Mg<sub>5</sub>Ti<sub>4</sub>Sc (space group No. 123) / MS0 / theoretical electronic band gap 0.00 eV
Sr4TiGeO8 (space group Cmmm), on the lattice of Sr4SiGeO8 / MS0 (remark: doubtful) / hole effective mass (harmonic mean over directions) 1.408 m_e
tungsten (W) (space group No. 229), uniaxial [110] strain of -0.5% / r2SCAN / cell volume per atom 15.9 Å3/atom [experiment: unstrained W (Im-3m): volume 15.85 Å³/atom (diffraction)]
BiLa<sub>3</sub>Se<sub>2</sub> (space group No. 164), at 0.5 GPa / r2SCAN / theoretical electronic band gap 0.00 eV